Simulation summary

At the WC level, AlTiSc2O in P4/mmm (remark: doubtful: it includes the strain energy of another functional's geometry) shows a ΔE_f of -1.44 eV/atom. At the HISS level, Al2B3As3Sb2 in Imm2 (remark: doubtful) shows a calculated band gap of 0.41 eV. According to SevenNet-l3i5 (machine-learned potential), Na2HOBr in P21/m has a Voigt–Reuss–Hill shear modulus of 9.26 GPa, an isotropic Young's modulus in the Voigt–Reuss–Hill (VRH) scheme of 24.69 GPa, a highest zone-center phonon frequency of the computed cell of 3695 cm-1, an isotropic Poisson ratio (VRH) of 0.333, a longitudinal sound speed in the polycrystalline material of 3.692 km s⁻¹ and a transverse wave speed c_T in a polycrystalline solid of 1.848 km s⁻¹. According to r2SCAN, Pt3Ru5 in Amm2 has a ΔE_f of 0.07 eV/atom. According to r2SCAN, Sn3LaP4 in Pm-3m has a ρ_calc of 5.451 g/cc, a nearest-neighbor distance averaged over all atoms of 2.867 angstrom, a unit-cell edge length a of 5.734 angstrom, an average distance from Sn to its 6 nearest neighbors of 2.867 angstrom and an average distance from La to its 6 nearest neighbors of 2.867 angstrom. According to r2SCAN, SnHgCu2S4 in I-42m has a unit-cell edge length a of 5.588 angstrom, a cell length c of 10.93 angstrom, a ρ_calc of 5.593 g/cc, a nearest-neighbor distance averaged over all atoms of 2.357 angstrom and an average distance from Cu to its 4 nearest neighbors of 2.307 angstrom. Experimentally, it has a = 5.577 Å (powder X-ray diffraction) and a density of 5.56 g/cm³ (tetragonal, experimental density). According to HSE06, Pd2SiGe2 in Cm has a V/N of 17.5 Å³/atom. According to PBEsol, CaSc2Pd3 in P4/mmm (on the lattice of CaSc2Ni3) has a lowest optical-branch frequency at the BZ center (negative for an imaginary mode) of 83.24 cm-1. At the LDA level, Ag2AsS3 in Imm2 (-4.5% biaxial strain in the (100) plane, other dimensions held) (remark: doubtful: the average over energy may be far from the value at the Fermi level itself, and can even change the other way) shows a near-Fermi-level density of states (DOS, window half-width ≈ 0.2 eV) of 0.496 states/eV per atom. According to HSE06, InB2P3 in P3m1 has a near-Fermi-level density of states (DOS, window half-width ≈ 0.2 eV) of 0.163 states/eV per atom. At the RPA@PBEsol level, SnTe2 in P-3m1 (remark: doubtful: it includes the strain energy of another functional's geometry) shows a ΔE_f of -0.09 eV/atom. At the r2SCAN level, Ti2TaCu6 in P6/mmm shows a resistivity ρ at 300 K of 19.0 μΩ-cm. According to PBEsol, ZnAgBaAs2 in I-4m2 has a lowest optical-branch frequency at the BZ center (negative for an imaginary mode) of 36.50 cm-1. At the HSE06 level, PdIrTa6 in I4/mmm shows a ΔE_f of -0.31 eV/atom. At the HSE06 level, Mo2Ta2CN in Pm shows a near-Fermi-level density of states (DOS, window half-width ≈ 0.2 eV) of 0.337 states/eV per atom. At the TPSS level, NaClF in I4/mmm shows a V/N of 18.1 Å³/atom.